Simulation summary

In2Ba3O6 (I4/mmm, No. 139), +1.5% [100] uniaxial strain / PBE0 / calculated E_g (direct) 3.448 eV
AsTe2 (C2/m, No. 12), -3% [100] uniaxial strain / LC-ωPBE (remark: doubtful: the k-points may have missed a band edge, or a crossing of bands) / calculated E_g (direct) 5.892 eV
Cr2SrKRbO8 (R3m, No. 160) / DD-PBE0 / calculated E_g (direct) 6.286 eV
Ge7S2SeTe4 (R3m, No. 160), +1.6% equibiaxial strain in (0001), other strain components zero / OFR2 / calculated E_g (direct) 0.733 eV
InGaPAs (Pmm2, No. 25), under 2 GPa / B1WC / calculated E_g (direct) 1.266 eV
SiSe (Imma, No. 74) / LC-ωPBE / calculated E_g (direct) 5.281 eV
B2PAs (R3m, No. 160), biaxial ε_∥ = +2.4%, (10-10) plane / GFN1-xTB (tight binding) / calculated E_g (direct) 2.495 eV
Be5Hg3S7Se (P3m1, No. 156), biaxial ε_∥ = +1.6%, (10-10) plane / HSE06 hybrid DFT / calculated E_g (direct) 1.135 eV / energy relative to the unstrained structure 4.759 meV atom⁻¹ / average in-plane stress (tensile positive) 2.462 GPa
C23H25NO4 (P-1) / HSE06+D3 / calculated E_g (direct) 2.644 eV
PbS (Amm2, No. 38), biaxial ε_∥ = +1.5%, (001) plane / DFT-LDA / calculated E_g (direct) 0.589 eV; vs expt.: unstrained PbS (rocksalt, Fm-3m): smallest direct gap 0.41 eV (300 K)
SnCs2Cl3Br (I4mm, No. 107) / HSE06 hybrid DFT / calculated E_g (direct) 2.185 eV
Hg2Pb2STe3 (P3m1, No. 156), same cell size and shape as Cd2Hg2STe3 / HSE06 hybrid DFT / calculated E_g (direct) 0.638 eV
La2Si2O7 (C2/m) / DFT (PBEsol) / calculated E_g (direct) 4.654 eV
tetragonal WCaO4, +3% equibiaxial strain in (100), other strain components zero / DFT (PBEsol) / calculated E_g (direct) 3.998 eV
GaInS3 (Cmc21, No. 36) / HSE12 / calculated E_g (direct) 3.289 eV; vs expt.: GaInS3 (P61): band gap 2.73 eV (imaging spectroscopic ellipsometry)
SO2 (Aea2) / HSE06+D3 / calculated E_g (direct) 5.178 eV / directionally averaged hole effective mass (harmonic mean) 2.034 m_e